Crystal, Symmetry, Case, expt., Functional, Result
SbAsSe₃, Pnma, -, -, "the study of doping limits (r2SCAN+rVV10, against HSE06's band edges)", CBM energy minus n-type Fermi-level pinning energy 0.20 eV; p-type pinning level E_pin − E_VBM 0.00 eV
Ba5Sb2O2, P4/mmm, neutral Ba vacancy, -, r2SCAN+rVV10, vacancy-induced Δμ_tot 0.00 Bohr magnetons
Mg2Mo3O8, P63mc, -, "volume 10.93 Å³/atom (293 K, diffraction)", r2SCAN+U+rVV10, volume 10.9 Å3/atom
(011)-oriented Cu₂NiSr₃ surface, Pnma, without spin polarization, -, r2SCAN meta-GGA, surface energy per unit area 0.67 J m⁻²
Ir₆PtSb₆Te₄S₆, P1, -, -, r2SCAN+rVV10, volume 20.4 Å3/atom
BeSr₂As₂, Ibam, -, -, r2SCAN+rVV10, bulk elastic modulus 52 GPa
ZrLa₂Te₄Se, Pnma, -, -, r2SCAN+rVV10, theoretical density 6.80 g/cc; energy relative to competing phases -6 meV per atom; atomization energy per atom 5.09 eV/atom
wurtzite magnesium telluride, -, -, "band gap 3.49 eV (β, wurtzite, direct)", HSE06 hybrid DFT, calculated energy band gap 3.36 eV
(210)-oriented AlBeZnPN₄ surface, Pna2₁, -, -, r2SCAN meta-GGA, surface energy per unit area 1.75 J m⁻²
MgPb₂TeO₆, R3, V_O (q = 0) defect, -, r2SCAN meta-GGA, vacancy-induced Δμ_tot 0.00 Bohr magnetons
Al₁₃Hf₇Sc₁₅C₂₈, R3, -, -, r2SCAN meta-GGA, net magnetization 0.00 μ_B/atom
Mo₂S₇, P3m1, -, -, r2SCAN+rVV10, calculated lowest direct bandgap 1.47 eV
BiRh2O3F3, P31m, -, -, r2SCAN+rVV10, theoretical density 7.15 g/cc; energy relative to competing phases 210 meV per atom; atomization energy per atom 4.32 eV/atom
AlBeNd₃Se₃S₄, P6₃mc, -, -, r2SCAN meta-GGA, r2SCAN-calculated ε_inf 6.56
V5O9, C2/m, -, -, r2SCAN meta-GGA, theoretical density 4.29 g/cc; energy relative to competing phases 88 meV per atom; atomization energy per atom 6.08 eV/atom; density of states at the Fermi energy 0.34 per eV per atom
NaHf4GaPb2N2, P63/mmc, -, -, r2SCAN meta-GGA, net magnetization 0.00 μ_B/atom